{"formula": "CTe2", "sg": "P42/mnm", "case": "at 3 GPa", "xc": "vdW-DF2", "volume [Å³/atom]": 32}
{"formula": "rock-salt LiBr", "sg": "Fm-3m, No. 225", "xc": "PBEsol", "volume [Å³/atom]": 20, "expt.": "volume 20.81 Å³/atom (diffraction)"}
{"formula": "orthorhombic Ir2Pd2CoNi3Si4", "sg": "Fmm2, No. 42", "case": "+2.25% [010]/[100] shear strain", "xc": "BLYP", "density of states within about 0.4 eV of the Fermi level [states/eV per atom]": 0.521}
{"formula": "trigonal ZrSi5CGe5", "sg": "P3m1, No. 156", "xc": "PET-OMat-S (machine-learned potential)", "volume [Å³/atom]": 20}
{"formula": "wolframite-type NiWO4", "case": "+4.5% [010] uniaxial strain", "xc": "PET-OMat-S (machine-learned potential)", "energy relative to the unstrained cell [meV/atom]": 11.47, "uniaxial stress, positive in tension [GPa]": 7.217}
{"formula": "orthorhombic intermetallic Ag2In3Bi", "sg": "Fmm2, No. 42", "xc": "PBEsol", "bulk modulus [GPa]": 64}
{"formula": "trigonal Cd6Se5Te", "sg": "P-3m1, No. 164", "xc": "r²SCAN", "density of states within about 0.4 eV of the Fermi level [states/eV per atom]": 0.141}
{"formula": "Ti2SnPtS8", "sg": "P3m1", "xc": "rev-vdW-DF2", "formation energy [eV/atom]": -1.0}